Simulation summary

BaNiS2 (No. 129), +2% strain along [001], no Poisson relaxation | PBE | average distance from each atom to its closest neighbor: 2.541 angstrom | shortest Ni nearest-neighbour distance: 2.337 angstrom | longest Ni bond length in the first coordination shell: 2.342 angstrom
GaAl2Sb3 (No. 9) | PET-MAD-S 1.6 (machine-learned potential) | formation energy: -0.25 eV per atom
Pb2HfTiO6 (No. 123) | PBE | volume: 13.4 Å³ per atom
CuInF4 (R-3m) | revTPSS (remark: doubtful: it includes the strain energy of another functional's geometry) | formation energy: -1.80 eV per atom
Fe2CoPd (No. 123) | revTPSS | magnetic moment per atom: 1.98 μ_B/atom
Lu3MnO6 (Cmc21) | r²SCAN | highest spin magnetic moment among all atomic sites: 3.620 μ_B
Pt3NiGeSi3 (No. 6), uniaxially strained by +1% along [001] | r²SCAN | volume: 14.7 Å³ per atom
CaNb2O6 (No. 225) | SevenNet-0 (machine-learned potential) | volume: 14.1 Å³ per atom; vs measured: CaNb2O6 (Pbcn): volume 12.41 Å³/atom (diffraction)
γ-Ge3N4 (No. 227) | HSE06@PBE | calculated E_g: 3.10 eV
RuNi6Al (P4/mmm) | MACE-MPA-0 (machine-learned potential) | volume: 11.5 Å³ per atom
RuPt2NiSi4 (No. 6) | PBEsol | mean bond length between the Ru site and its 10 nearest neighbours: 2.621 angstrom
ReMn3Zn4 (No. 123) | MACE-MPA-0 (machine-learned potential) (remark: without LO-TO splitting) | highest Γ-point phonon frequency: 246 1/cm